GGA-PBEsol run on rhombohedral Sc2InGaO6 (R3), lead substitutional on gallium, 1 out of 4 finished: net μ_spin per cell = 0.998 μB, largest local spin magnetic moment μ_spin = 0.237 μB
GGA-PBEsol run on cubic GeNiSi (F-43m) finished: lattice constant a = 5.537 Å, calculated density = 6.237 g/cm³, average nearest-neighbor distance ⟨dNN⟩ = 2.398 Å, shortest interatomic distance d_min = 2.398 Å
PBE0@PBE run on rutile-type SiO2 (100), 8.5 Å thick film finished: valence band maximum below the vacuum level = 10.43 eV [experimental value: SiO2 (amorphous): ionisation energy 9.4 eV]
GGA-PBE run on ordered SiAs0.5P0.5, germanium substitutional on arsenic (site 2 of 3) in a sheet, x_Ge = 16.7% finished: thickness between the outermost atoms = 4.820 Å, relative variation of the area per atom = -1.174 %
rev-vdW-DF2 run on 3R-MoS2, two-dimensional crystal, 3L finished: theoretical band gap = 1.07 eV
GGA-PBEsol run on cubic AgBr (F-43m) finished: V/N = 28.9 Å^3/atom [experimental value: AgBr (Fm-3m): volume 24.04 Å³/atom (diffraction)]
DFT-LDA run on tetragonal CaFeCoP2 (100) (I-4m2), 3.8 Å thick film (remark: doubtful) finished: E_surf = 2.02 J/m²
GGA-PBEsol run on Mg3Zn3TeSe5 (P31m) finished: calculated density = 4.345 g/cm³, average nearest-neighbor distance ⟨dNN⟩ = 2.492 Å, lattice constant a = 7.176 Å, length of lattice vector c = 6.783 Å, average bond length from Te to its 4 closest atoms = 2.686 Å, average bond length from Se to its 4 closest atoms = 2.512 Å
MEAM (force field) run on Pt2Mo-type VNi2 (Immm) (remark: doubtful: it relaxed to a cell whose proportions differ from the given one's by over 8%) finished: V/N = 12.1 Å^3/atom [experimental value: volume 11.57 Å³/atom (diffraction)]
GGA-PBEsol run on B82-Zr2Al finished: lattice constant a = 4.861 Å, length of lattice vector c = 5.862 Å [experimental value: a = 4.89 Å (NiAs type)]
DFT-LDA run on tetragonal ordered Sc0.6In0.4N (110) (I4/mmm), 9.1 Å thick film finished: valence band maximum below the vacuum level = 4.52 eV
PBE+rVV10L run on monoclinic MnRhP4 (110) (P2/m), 9.7 Å thick film finished: net magnetization = 0.10 μ_B/atom